Within SCAN, double perovskite Ba2O6SbSc (+0.75% biaxial strain in the (001) plane) is found to have an atomic volume of 14.0 Å³ per atom.

AuPdSn (P4/nmm) was studied in PET-OMAD-S (machine-learned potential), where its atomic volume equals 18.5 Å³ per atom.

Within r2SCAN meta-GGA, BeNaSb (P63/mmc) is found to have an atomic volume of 23.1 Å³ per atom. When it is measured, the volume is 23.10 Å³/atom (diffraction).

Within PET-OMat-S (machine-learned potential), ScGaAl3N5 (Imm2) is found to have an atomic volume of 11.6 Å³ per atom.

LiSrZrAu (F-43m) was studied in SCAN+rVV10, where its atomic volume equals 22.9 Å³ per atom.

Within PET-OMat-S (machine-learned potential), CuIn5S4Se4 (P-42m) is found to have an atomic volume of 27.6 Å³ per atom.

ordered AlAs0.5Sb0.5 (R-3m) was studied in r2SCAN meta-GGA, where its atomic volume equals 20.8 Å³ per atom.

BiMgNa (R-3m) was studied in r2SCAN meta-GGA, where its atomic volume equals 29.9 Å³ per atom.

Ca4PbTe5 (I4/mmm) (at 1 GPa) was studied in r2SCAN meta-GGA, where its atomic volume equals 32.3 Å³ per atom.

Within DFT (PBEsol), MoSi (Cmcm) is found to have an atomic volume of 13.9 Å³ per atom.

Mg2Pb5S5Se2 (R3m) was studied in HSE06 hybrid DFT, where its atomic volume equals 24.8 Å³ per atom.

Within PET-OMat-S (machine-learned potential), Al4AsSb3 (Pmm2) is found to have an atomic volume of 28.4 Å³ per atom.

Within DFT (PBEsol), Mo2C (dimolybdenum carbide) (P-3m1) is found to have an atomic volume of 12.3 Å³ per atom.

Within HSE12, CuMnAs (P4/nmm) (-3% biaxial strain in the (001) plane) (remark: not the ground state; doubtful: it relaxed to a cell whose proportions differ from the given one's by over 8%) is found to have an atomic volume of 15.8 Å³ per atom.

Within AM05, orthorhombic osmium diboride (Pmmn) (-2% biaxial strain in the (001) plane) is found to have an atomic volume of 8.8 Å³ per atom. When unstrained OsB2 (Pmmn) is measured, the volume is 9.18 Å³/atom (diffraction).

Within rev-vdW-DF2, Mo2RhTi3 (P4/mmm) is found to have an atomic volume of 15.2 Å³ per atom.

BaPd2Zn2 (Fmmm) was studied in SOGGA11, where its atomic volume equals 22.4 Å³ per atom.

Al3As5BGa (R3m) (+1.5% biaxial strain in the (0001) plane) was studied in GFN1-xTB (tight binding), where its atomic volume equals 20.8 Å³ per atom.

Within r2SCAN meta-GGA, PbSe2 (lead diselenide) (Pa-3) is found to have an atomic volume of 31.5 Å³ per atom.

Within r2SCAN meta-GGA, Ag3Pt (Pm-3m) (at 4 GPa) is found to have an atomic volume of 16.2 Å³ per atom.

1T-PdSe2 (P-3m1) was studied in r²SCAN+SOC, where its atomic volume equals 20.5 Å³ per atom. In the lab, PdSe2 (Pbca) shows a volume of 21.20 Å³/atom (diffraction).

Within PET-OMat-S (machine-learned potential), AgAl2AuLa8 (I4/mmm) is found to have an atomic volume of 30.6 Å³ per atom.

AlBP2 (R3m) (at 2 GPa) was studied in WC, where its atomic volume equals 15.6 Å³ per atom.

Within TM, As2GaIn2Sb (P3m1) (+0.8% uniaxial strain along [0001]) (remark: doubtful: the cell isn't fully relaxed) is found to have an atomic volume of 28.3 Å³ per atom.

Within r2SCAN meta-GGA, Sc2TiZn6 (P6/mmm) is found to have an atomic volume of 16.4 Å³ per atom.

ZrIrZnIn (F-43m) was studied in MS-B86bl, where its atomic volume equals 17.3 Å³ per atom.

Within r2SCAN meta-GGA, Br2ClCs3 (P-3m1) is found to have an atomic volume of 46.9 Å³ per atom.

BaO2 (barium peroxide) (C2/m) was studied in BEEF-vdW, where its atomic volume equals 17.3 Å³ per atom. When BaO2 (I4/mmm) is measured, the volume is 16.33 Å³/atom (diffraction).

Within PET-MAD-S 1.6 (machine-learned potential), Pb4C3Ge (I-42m) is found to have an atomic volume of 21.8 Å³ per atom.

ZrBr4 (zirconium tetrabromide) (P2/c) was studied in DFT-LDA, where its atomic volume equals 27.9 Å³ per atom.

MgSi2 (R-3m) was studied in r2SCAN meta-GGA, where its atomic volume equals 19.1 Å³ per atom.

Pb3SnS4 (R-3m) (at 4 GPa) was studied in SCAN, where its atomic volume equals 24.3 Å³ per atom.